First-principles data

We ran DFT (PBEsol) on hexagonal ordered Si0.5Ge0.5 [#187] (-3.6% biaxial strain parallel to (10-10), zero out-of-plane strain) and found that its theoretical energy band gap is 0.0 eV. As measured, Si0.5Ge0.5 (alloy, amorphous) has an optical gap of 1.45 eV (film, hydrogenated a-Si,Ge:H, about 50 at.% Ge, glow discharge, Tauc plot). When B2NP [P-4m2] is calculated with DFT (PBEsol), the theoretical energy band gap is 0.3 eV. When trigonal Zn2CaAs2 [#164] is calculated with HSE06@PBE, the theoretical energy band gap is 1.2 eV. We ran HSE06@PBE on tetragonal GeO2 and found that its theoretical energy band gap is 3.4 eV. In the lab, GeO2 (P42/mnm) shows a band gap of 4.68 eV (rutile). When Pb2Si [Fm-3m] is calculated with DFT (PBEsol), the theoretical energy band gap is 0.0 eV. When tetragonal LiKSe [#129] (lattice parameters set to KLiTe values) is calculated with GW (G0W0@PBEsol), the theoretical energy band gap is 3.3 eV. When orthorhombic Ta2CSi [#25] (lattice parameters set to W2CSi values) is calculated with DFT (PBEsol), the theoretical energy band gap is 0.0 eV. When orthorhombic GaInBAs3 [#44] is calculated with DFT (PBEsol), the theoretical energy band gap is 0.0 eV. When trigonal ordered In0.5Al0.5N [#156] (-3.6% biaxial strain parallel to (10-10), zero out-of-plane strain) is calculated with HSE06@PBE, the theoretical energy band gap is 2.3 eV. Experimentally, In0.5Al0.5N (alloy, wurtzite, P63mc) has an optical gap of 2.56 eV (film, sputtered on sapphire, degenerate n-type 10^20-10^21 cm-3, Burstein-Moss shifted). When trigonal GaBP2 [#156] is calculated with DFT (PBEsol), the theoretical energy band gap is 0.2 eV. When cubic antiperovskite Ca3NSb is calculated with GW (G0W0@LDA), the theoretical energy band gap is 0.9 eV. We ran DFT (PBE) on Pd2CuIn [P-6m2] and found that its theoretical energy band gap is 0.0 eV. We ran optB88-vdW on cubic PdTiGe [#216] and found that its theoretical energy band gap is 0.7 eV. We ran GW (G0W0@PBE) on tetragonal InBN2 [#115] (+0.5% isotropic strain within the (110) plane) and found that its theoretical energy band gap is 1.5 eV. When cubic In2Au [#225] (+0.8% isotropic strain within the (001) plane) is calculated with r2SCAN meta-GGA, the theoretical energy band gap is 0.0 eV. When unstrained In2Au (Fm-3m) is measured, the band gap is 0 eV (a metal, no gap). We ran HSE06@PBE on tetragonal AlBAs2 [#115] and found that its theoretical energy band gap is 1.3 eV. We ran HSE06@PBE on wurtzite ZnO and found that its theoretical energy band gap is 2.6 eV. As measured, it has a band gap of 3.37 eV (wurtzite, bulk). We ran PBEsol+SOC on antiperovskite Ti3InC [Pm-3m] and found that its theoretical energy band gap is 0.0 eV. We ran DFT-LDA on tetragonal MoTiSi [#109] and found that its theoretical energy band gap is 0.0 eV. When antifluorite Na2S [Fm-3m] is calculated with HSE06 hybrid DFT, the theoretical energy band gap is 3.5 eV. When hexagonal Sn2Cu3Ag3 [#187] is calculated with r2SCAN meta-GGA, the theoretical energy band gap is 0.0 eV. When hcp Na is calculated with DFT (PBEsol), the theoretical energy band gap is 0.0 eV. When Na (phase not stated) is measured, the band gap is 0 eV (a metal, no gap). We ran r2SCAN meta-GGA on Ga2AlN3 [P3m1] (+3% biaxial strain in the (0001) plane, other dimensions held) and found that its theoretical energy band gap is 2.4 eV. Experimentally, Ga2AlN3 (alloy, P63mc) has a band gap of 4.09 eV (film, photoluminescence peak). We ran HSE06@PBE on layered hexagonal MoMgN2 (+2% isotropic strain within the (0001) plane) and found that its theoretical energy band gap is 0.9 eV.